DFT results

[GGA-PBEsol] cubic diamond (carbon), pressurized to 20 GPa: lattice parameter along the a axis = 3.505 Å, mass per unit volume = 3.705 g/cm^3, average nearest-neighbour interatomic distance = 1.518 Å, minimum first-shell distance around C = 1.518 Å, longest C–X distance (X = first-shell neighbor) = 1.518 Å, volume strain εV = -4.043 %; vs expt.: C (cubic, Fd-3m) at ambient pressure: density = 3.51 g/cm³; C (diamond, cF8, Fd-3m) at ambient pressure: a = 3.567 Å (298 K)
[GGA-PBEsol] CuAu-ordered Ga0.5Al0.5N, biaxially strained by +0.5% in the (001) plane: lattice parameter along the a axis = 3.159 Å, lattice constant c = 4.400 Å, mass per unit volume = 4.717 g/cm^3, average nearest-neighbour interatomic distance = 1.912 Å, minimum first-shell distance around Ga = 1.952 Å, longest Ga–X distance (X = first-shell neighbor) = 1.952 Å
[GGA-PBEsol] alpha-Zr in P63/mmc, +1.2% uniaxial strain along [11-20]: lattice parameter along the a axis = 3.178 Å, lattice constant c = 5.108 Å, mass per unit volume = 6.722 g/cm^3, average nearest-neighbour interatomic distance = 3.142 Å, minimum first-shell distance around Zr = 3.142 Å, longest Zr–X distance (X = first-shell neighbor) = 3.220 Å; vs expt.: unstrained Zr (α, P63/mmc): a = 3.232, c = 5.148 Å, density = 6.5 g/cm³
[GGA-PBEsol] InP (indium phosphide): lattice parameter along the a axis = 5.878 Å, mass per unit volume = 4.768 g/cm^3, average nearest-neighbour interatomic distance = 2.545 Å, average nearest-neighbor distance around P (CN = 4) = 2.545 Å; vs expt.: a = 5.869 Å (zincblende, table headed low temperature), density = 4.79 g/cm³ (theoretical density)
[r²SCAN] K3AuO (potassium auride oxide) in Pm-3m, cubic: lattice parameter along the a axis = 5.229 Å, mass per unit volume = 3.837 g/cm^3, average nearest-neighbour interatomic distance = 2.831 Å; vs expt.: a = 5.24 Å (diffraction)
[GGA-PBEsol] w-BN in P63mc: lattice parameter along the a axis = 2.542 Å, lattice constant c = 4.205 Å, mass per unit volume = 3.501 g/cm^3, average nearest-neighbour interatomic distance = 1.560 Å, average nearest-neighbor distance around N (CN = 4) = 1.564 Å; vs expt.: a = 2.55 Å (wurtzite, 300 K), density = 3.48 g/cm³ (wurtzite, 300 K)
[GGA-PBEsol] ThCr2Si2-type BaCu2S2, biaxially strained by -1.5% in the (001) plane: lattice parameter along the a axis = 3.782 Å, lattice constant c = 12.56 Å, mass per unit volume = 6.076 g/cm^3, average nearest-neighbour interatomic distance = 2.522 Å, minimum first-shell distance around Ba = 3.187 Å, longest Ba–X distance (X = first-shell neighbor) = 3.187 Å; vs expt.: unstrained BaCu2S2 (I4/mmm): a = 3.91 Å
[GGA-PBEsol] niobium iron antimonide half-Heusler, pressurized to 12 GPa: lattice parameter along the a axis = 5.776 Å, mass per unit volume = 9.322 g/cm^3, average nearest-neighbour interatomic distance = 2.501 Å, minimum first-shell distance around Sb = 2.501 Å, longest Sb–X distance (X = first-shell neighbor) = 2.501 Å, volume strain εV = -5.559 %; vs expt.: NbFeSb (half-Heusler, F-43m) at ambient pressure: a = 5.95 Å (ceramic)